DFT results

compound & space group & system & method & result & experiment \\
\hline
CaAl2ZrSe6 & I-42m & - & PBE & average volume per atom 22.8 Å^3/atom & - \\
Zr3Si3N8 & R3 & -2.4% biaxial strain in the (0001) plane & PBEsol & calculated E_g 2.52 eV & - \\
BaAu2 intermetallic & #191 & - & PBEsol & E_form -0.66 eV per atom & - \\
Pd4SiGe3 & #107 & uniaxial strain ε = -2.4% along [100] & WC & average volume per atom 15.1 Å^3/atom & - \\
hexagonal CdSe & - & - & r2SCAN & calculated lowest direct band-gap energy E_dir 1.088 eV & band gap = 1.74 eV (300 K) \\
hafnium zirconium selenide HfZrSe4 & #164 & (0001)-plane biaxial strain: +1.5% & PBE+D3(BJ) & calculated E_g 0.17 eV & - \\
AgAlO2 & P63/mmc & at 8 GPa & r2SCAN+rVV10 & calculated E_g 2.03 eV & AgAlO2 (Pna21) at ambient pressure: band gap = 2.8 eV (powder) \\
HfSiO4 & #65 & - & HSEsol & calculated E_g 3.39 eV & HfSiO4 (amorphous): band gap = 6.0 eV \\